| crystal | space group | theory | calculated band gap [eV] | experimental value |
|---|---|---|---|---|
| HfS2 | Fd-3m | GW (G0W0 from r2SCAN) | 1.79 | HfS2 (P-3m1): band gap = 1.96 eV |
| Mg-Pd-Au compound Mg2Pd6Au | P4_2/mnm | DFT (r2SCAN) | 0.00 | - |
| wadsleyite (Mg2SiO4) | - | GW (G0W0 from r2SCAN) | 8.36 | Mg2SiO4 (Pnma): optical gap = 8.4 eV (optical absorption and reflectivity) |
| strontium lanthanum neptunium oxide (Sr2LaNpO6) | P2_1/c | hybrid DFT (HSE06) | 3.22 | - |
| Mo-Fe-Ni compound MoFe4Ni | F-43m | DFT (r2SCAN) | 0.00 | - |
| LaSbO4 | I4_1/a | DFT (r2SCAN) | 3.49 | - |
| Mg4V2O9 | P-3c1 | hybrid DFT (HSE06) | 3.51 | - |
| YMgFe4 | F-43m | DFT (r2SCAN) | 0.00 | - |
| Ca2C2I | P-1 | hybrid DFT (HSE06) | 0.00 | - |
| LiAgMnI4 | I-4 | hybrid DFT (HSE06) | 3.81 | - |
| Ti-Mn-Pd compound TiMn4Pd15 | P4/mmm | DFT (r2SCAN) | 0.00 | - |
| C9H9ClN2O2 | P-1 | hybrid DFT (HSE06) | 3.38 | - |